Calculated properties

HgSnSeTe (Pmm2, No. 25), ε_[010] = +1.5%, uniaxial
functional: rSCAN
computed band gap: 0.00 eV

Ge5Si2C (P3m1), -0.5% biaxial strain in the (0001) plane
functional: PET-OMat-S (machine-learned potential)
energy relative to the unstrained cell: 0.519 meV/atom
mean in-plane stress, positive in tension: -0.844 GPa

SnRbCsF6 (P-3m1, No. 164), P-3m1 ordering, 0% unlike pairs
functional: GGA-PBEsol
energy relative to the P3m1 order: -2.303 meV/atom

defect chalcopyrite ZnGa2Se4 (I-4), +1% biaxial strain in the (001) plane
functional: HSE06@PBE
computed smallest direct gap: 2.184 eV
experimental value: unstrained ZnGa2Se4 (defect chalcopyrite, I-4): band gap = 2.2 eV (298 K, approximate)

Ca4Te3Se (Pm-3m, No. 221)
functional: PBE0@PBE
computed smallest direct gap: 3.126 eV

B5N3As2 (R3m, No. 160)
functional: GGA-PBEsol
formation energy: -0.14 eV/atom

Sc2PtGa (Fm-3m)
functional: PET-OMAD-S (machine-learned potential)
lowest optical phonon at the zone centre (negative if imaginary): 61.72 cm⁻¹

FeMoB8 (C2/m, No. 12), uniaxial [010] strain of -2.25%, laterally clamped
functional: GGA-PBE
mean distance to the nearest neighbour: 1.806 Å
shortest distance from B to its first shell of neighbours: 1.716 Å
longest distance from B to its first shell of neighbours: 2.030 Å

Ga3Sb2As (I-4m2, No. 119)
functional: LDA
computed band gap: 0.00 eV

Pt3S4Se2 (P-3m1, No. 164), ε_biax = -1.5% in the (0001) plane
functional: rVV10
volume: 20.0 Å³/atom

SrTiO3 (Amm2), on the lattice of BaTiO3
functional: WC
electron effective mass: 0.90 m_e
experimental value: SrTiO3 (Pm-3m): electron mass = 1.5 mₑ (a cyclotron mass, at a low temperature, by quantum oscillations, on electron-doped single crystals)

AlHf2Be2Sb (P-6m2, No. 187), ε_biax = -0.8% in the (0001) plane
functional: LDA
computed band gap: 0.00 eV

Ag2Mg (Immm, No. 71)
functional: PET-MAD-S 1.6 (machine-learned potential)
remark: without LO-TO splitting
highest zone-center phonon: 214 cm-1

Sr2HfTiO6 (Amm2), -1.6% biaxial strain in the (001) plane
functional: GGA-PBEsol
energy relative to the unstrained cell: 7.261 meV/atom
mean in-plane stress, positive in tension: -5.482 GPa

Al2InScO6 (R3, No. 146)
functional: GGA-PBEsol
formation energy: -2.82 eV/atom

Ca2Fe6P5 (I4/mmm)
functional: GGA-PBE
lattice constant a: 3.781 Å
lattice constant c: 25.22 Å

PbHfSr2O6 (Pmm2, No. 25)
functional: GGA-PBEsol
density: 7.529 g/cm³
mean distance to the nearest neighbour: 2.166 Å
lattice constant a: 4.139 Å
lattice constant b: 8.308 Å
lattice constant c: 4.214 Å
mean distance from the Pb site to its 6 nearest neighbours: 2.115 Å

WSeTe, two-dimensional (2D) nanosheet, uniaxially strained by +2.25% along a shortest lattice vector, transverse dimensions unchanged
functional: GGA-PBEsol
mean distance to the nearest neighbour: 2.592 Å
height between the outermost atoms: 3.461 Å
shortest distance from Se to its first shell of neighbours: 2.537 Å
longest distance from Se to its first shell of neighbours: 2.551 Å

InScY2N4 (P2/m, No. 10), ε_biax = -1.5% in the (010) plane
functional: GGA-PBEsol
computed band gap: 0.64 eV

SnSiSSe3, two-dimensional (2D) nanosheet, in-plane strain: +1.2%, biaxial
functional: HSE
computed band gap: 0.70 eV

SiTi (Fm-3m), -0.5% biaxial strain in the (001) plane
functional: PET-MAD-S 1.6 (machine-learned potential)
remark: without LO-TO splitting
highest zone-center phonon: 431 cm-1

wurtzite AlN (P63mc), on the lattice of GaN
functional: PET-MAD-S 1.6 (machine-learned potential)
shear modulus (Hill average): 120.5 GPa
Young's modulus (Hill average): 282.5 GPa
elastic constant C11: 323.8 GPa
elastic constant C12: 71.34 GPa
elastic constant C13: 48.46 GPa
elastic constant C33: 310.0 GPa
experimental value: unstrained AlN (P63mc): shear modulus = 130 GPa (polycrystal, ultrasonic), Young's modulus = 330 GPa (substrate ceramic), C12 = 149 GPa; unstrained AlN (hexagonal, P63mc): C33 = 395 GPa (single crystal, 298 K); unstrained AlN (wurtzite, P63mc): C11 = 410 GPa (300 K), C13 = 101 GPa

ScLuSi2O7 (C2, No. 5)
functional: GGA-PBE
remark: doubtful: it includes the strain energy of another functional's geometry
formation energy: -3.18 eV/atom

HfSnS4 (P-3m1, No. 164)
functional: HSEsol
computed band gap: 1.63 eV

Li2NiHfS4 (P2/m)
functional: GGA-PBE
volume: 17.2 Å³/atom

Sn2HfGeN4 (Cm), +2.25% uniaxial strain along [100]
functional: HSE06@PBE
computed band gap: 1.94 eV

Al4PAs2Sb (Pmm2)
functional: r²SCAN
hole mass (harmonic mean over directions): 0.351 m_e
shear modulus (Hill average): 43.00 GPa
Young's modulus (Hill average): 107.9 GPa
Poisson's ratio (Hill average): 0.255
Vickers hardness (empirical estimate): 6.492 GPa

AlLiSe2 (Pna21, No. 33)
functional: r²SCAN
volume: 23.2 Å³/atom

Fe3Li2TeO8 (P63mc, No. 186), at 4.5 gigapascals
functional: GGA-PBE
change in volume: -4.486 %

HgAgAsS3 (Cc, No. 9), +1.6% biaxial strain in (010), no Poisson relaxation
functional: r²SCAN
mean distance to the nearest neighbour: 2.349 Å
shortest distance from S to its first shell of neighbours: 2.268 Å
longest distance from S to its first shell of neighbours: 2.996 Å

VKS2 (R3m, No. 160)
functional: SevenNet-0 (machine-learned potential)
lowest optical phonon at the zone centre (negative if imaginary): 101.0 cm⁻¹

SnSi4C5 (Imm2)
functional: GFN1-xTB (tight binding)
transverse speed of sound in a polycrystal: 5.394 km/s
elastic Debye temperature: 786.6 K